Calculated properties

[DFT-r2SCAN] Sr-Pd-Ag compound Sr₄Pd₃Ag in Pmm2, No. 25: bulk modulus = 40 GPa
[r2SCAN+rVV10 shifted to the HSE06 gap] C₁₆H₂₆Cu₂N₄O₁₂ in P1̄, No. 2: refractive index at long wavelengths = 1.65, electronic permittivity = 2.71, refractive index at 589 nm = 1.67, birefringence at long wavelengths = 0.226, birefringence at 589 nm = 0.241, Abbe number = 36
[DFT-r2SCAN] Al1 In2 Pd1 Rh2 Zr3 in Amm2, No. 38: field gradient Vzz (Rh) = 16.0 ×10²¹ V/m², field gradient's asymmetry (Rh) = 0.47, field gradient Vzz (Pd) = 7.98 ×10²¹ V/m², field gradient's asymmetry (Pd) = 0.06, quadrupole coupling size (Pd) = 127 MHz, highest NQR line (Pd) = 38.2 MHz
[DFT-r2SCAN] F1 La1 S1 in P6₃/mmc, No. 194: volume = 23.5 Å³/atom [measured: F1 La1 S1 (P4/nmm): volume = 18.96 Å³/atom (diffraction)]
[r2SCAN+U] calcium manganese oxide Ca₅MnO₆ in C2/m, No. 12: mean Bader charge (Ca) = 1.52 e, mean Bader charge (Mn) = 1.44 e, mean Bader charge (O) = -1.51 e
[r2SCAN+rVV10] C₂H₈Br₃CdN in P2₁/c, No. 14: elastic constant (C46) = 0.7 GPa
[r2SCAN+rVV10] C₁₂H₁₂CdO₆ in C2/c, No. 15: field gradient Vzz (Cd) = 7.81 ×10²¹ V/m², field gradient's asymmetry (Cd) = 0.04
[DFT-r2SCAN] Ba-Ag compound Ba₃Ag₁₁ in Immm, No. 71: interband ε2 (3 eV) = 4.6, interband ε2 (5 eV) = 4.5
[r2SCAN shifted to the HSE06 gap + spin-orbit coupling] Cs-K-Cd-Pb compound CsK₃Cd₂Pb₂ in Pm, No. 6: calculated onset above band gap = 0.37 eV, onset of direct absorption at 10 per μm = 1.26 eV, direct absorption at 589 nm = 63 per μm, efficiency of an ideal solar cell 0.5 μm thick by direct absorption = 3.3 %
[DFT-r2SCAN] strontium nickel aluminum germanide Sr₂NiAl₄Ge₂ in I4/mmm, No. 139: interband ε2 (0.5 eV) = 21, interband ε2 (0.75 eV) = 15, interband ε2 (1 eV) = 11, interband ε2 (1.25 eV) = 7.7, interband ε2 (1.5 eV) = 9.6, interband ε2 (2 eV) = 20
[r2SCAN+U] strontium mercury nickel fluoride SrHgNiF₆ in P3̄1c, No. 163: mean Bader basin volume (Sr) = 17.8 Å³, mean Bader basin volume (Hg) = 18.9 Å³, mean Bader basin volume (Ni) = 8.7 Å³, mean Bader basin volume (F) = 15.7 Å³
[DFT-r2SCAN] Th-In compound Th₈In in I4/mmm, No. 139: states at the Fermi level per eV per atom of its element (Th 6d) = 0.91, states at the Fermi level per eV per atom of its element (Th 5f) = 0.40, states at the Fermi level per eV per atom of its element (In 5s) = 0.11, states at the Fermi level per eV per atom of its element (In 5p) = 0.37
[DFT-r2SCAN] sodium indium gallium sulfide Na₄In₃GaS₈ in R3̄m, No. 166: energy above hull = 43 meV/atom, cohesive energy = 3.44 eV/atom, density = 3.88 g/cm³
[DFT-r2SCAN] Mg-Pd-Bi compound MgPd₆Bi in P4/mmm, No. 123: colour CIELAB (L*) = 83, colour CIELAB (a*) = 1, colour CIELAB (b*) = 1, colour CIELAB (C*) = 1
[r2SCAN + spin-orbit coupling] Ga1 In1 S3 Te1 Zn1 in P1, No. 1: valence spin splitting = 10 meV, valence spin splitting coefficient α = 0.21 eV Å, conduction spin splitting = 7 meV, conduction spin splitting coefficient α = 0.31 eV Å
[DFT-HSE06] SnBi2Po4 in R-3m: calculated band gap = 0.00 eV